DFT results

When NaOH (Cmcm) is measured, b = 11.378 Å (294 K, X-ray diffraction, on the paper's own axes). α-NaOH in Cmcm (-3% uniaxial strain along [010]) was studied in PBE (remark: doubtful), where its lattice constant b equals 11.12 Å. strontium calcium titanium oxide (Sr2CaTi2O7) in I4mm (+2.25% biaxial strain in the (100) plane) was studied in PBE, where its lattice constant c equals 20.61 Å, its density equals 4.393 g/cm³, its mean distance to the nearest neighbour equals 2.120 Å, its shortest distance from Ca to its first shell of neighbours equals 2.464 Å, its longest distance from Ca to its first shell of neighbours equals 2.796 Å and its strain normal to the (100) plane equals -1.250 %.